Calculated properties

Q: What does DFT-LDA give for YMn2Sb2 (P-3m1) (at 6 GPa)?
A: The DOS near E$_{F}$ (about ±0.2 eV) is 0.694 states/eV per atom and the largest on-site spin moment is 3.283 Bohr magnetons.

As measured, unstrained Ta3AlC2 (P63/mmc) has a volume of 13.18 Å³/atom (293 K, diffraction).
Q: What does r2SCAN meta-GGA give for Ta3AlC2 (P63/mmc) (-1.2% biaxial strain in the (10-10) plane)?
A: The mean atomic volume is 13.0 A^3/atom.

Q: What does r2SCAN meta-GGA give for tetragonal N$_{5}$NbTi$_{3}$Zr (I4mm, no. 107) ((001) biaxial strain, ε = -1.2%)?
A: The strain component in the direction normal to (001) is 0.564 %.

In the lab, unstrained CdS (greenockite, P63mc) shows a band gap of 2.4 eV.
Q: What does WC give for wurtzite CdS (P63mc) (+1.2% biaxial strain in the (11-20) plane)?
A: The calculated minimum direct band gap is 0.964 eV.

Q: What does DFT (PBE) give for In2GaAlO6 (Cm) (remark: doubtful: it includes the strain energy of another functional's geometry)?
A: The formation energy from the elements is -1.82 eV/atom.

Q: What does SevenNet-l3i5 (machine-learned potential) give for orthorhombic CoFeNiPt (Pmmm, no. 47) ((001) biaxial strain, ε = -0.75%)?
A: The E$_{strain}$ is 1.328 meV/atom and the mean in-plane stress σ$_{∥}$ (positive = tensile) is -2.357 GPa.

Task: estimate the revPBE result for orthorhombic In$_{3}$Sn (Cmmm, no. 65) ((010) biaxial strain, ε = -1.5%).
Answer: DOS near E$_{F}$ (about ±0.2 eV) 0.451 states/eV per atom and mean carrier speed at the Fermi energy 9.779 10⁵ m/s

Task: estimate the SCAN result for tetragonal CuH$_{4}$Pb (P4/mmm, no. 123).
Answer: DOS near E$_{F}$ (about ±0.2 eV) 0.199 states/eV per atom